formula	space group	case	theory	remark	result	experiment
Ba4GeO8Si	Pmn2_1	-	r2SCAN meta-GGA	-	volume 16 Å³ per atom	-
O9Pb3SnTi2	P4mm	-	MACE-MPA-0 (machine-learned potential)	-	formation energy -2.2 eV per atom	-
B2MgO6Si	R-3	-	optB86b-vdW	-	calculated band gap 5.7 eV	-
AlMo2Rh	Pmmm	-	HSE06 hybrid DFT	-	density of states within about 0.2 eV of the Fermi level 0.440 states/eV per atom; mean Fermi velocity 5.515 10⁵ m/s	-
VTa2	P-3m1	-	r2SCAN meta-GGA	-	resistivity times mean free path, ρλ (in the basal plane) 5.934 10⁻¹⁶ Ω m²; resistivity times mean free path, ρλ (along c) 5.091 10⁻¹⁶ Ω m²	-
germanium diselenide (GeSe2)	P6_3mc	-4.5% equibiaxial strain in (0001), other strain components zero	r2SCAN+rVV10	without LO-TO splitting	highest zone-center phonon frequency 311 cm⁻¹	-
magnesium telluride (MgTe)	R3m	-	r2SCAN meta-GGA	-	lattice constant a 4.573 Å; lattice constant c 33.56 Å; density 3.736 g/cm³; mean distance to the nearest neighbour 2.798 Å; shortest distance from Mg to another atom 2.796 Å	MgTe (β, wurtzite, P63mc): density 3.81 g/cm³
MgZn3S4	P-43m	-3% biaxial strain in the (001) plane	OFR2	-	volume 20 Å³ per atom	-
BrCs2I3Pb	Immm	-	DFT-LDA	doubtful: it includes the strain energy of another functional's geometry	formation energy -1.5 eV per atom	-
LiSbSn	P3m1	-	rev-vdW-DF2	-	volume 27 Å³ per atom	-
Al2As3PSr3	C2	+1.2% axial strain in the [100] direction	BEEF-vdW	-	energy relative to the unstrained cell 0.804 meV/atom; uniaxial stress, positive in tension 0.815 GPa	-
Mo3SnS7Te	P3m1	-0.5% uniaxial strain along [1-100]	HSE06+D3(BJ)	-	calculated band gap 0.0 eV	-
Ca3GeO	Imma	+2.25% biaxial strain in the (001) plane, other dimensions held	DFT (PBEsol)	-	energy relative to the unstrained cell 9.513 meV/atom; mean in-plane stress, positive in tension 3.152 GPa	-
AgMn3N	P-4m2	-	r2SCAN meta-GGA	-	density of states within about 0.4 eV of the Fermi level 0.510 states/eV per atom; largest spin moment on one atom 3.541 μB	AgMn3N (Pm-3m): ordered moment 3.1 μB (powder, for Mn, 4.2 K, neutron diffraction)
Ag5Sn	C2	(100) plane strained biaxially by -2%	PET-MAD-S 1.6 (machine-learned potential)	-	volume 18 Å³ per atom	-
barium zincate (BaZnO2)	Cmcm	(010) plane strained biaxially by +1%	DFT (PBEsol)	-	lowest optical phonon at the zone centre (negative if imaginary) 70.96 cm⁻¹; mean electronic relative permittivity 4.581; long-wavelength refractive index (mean over directions) 2.140	-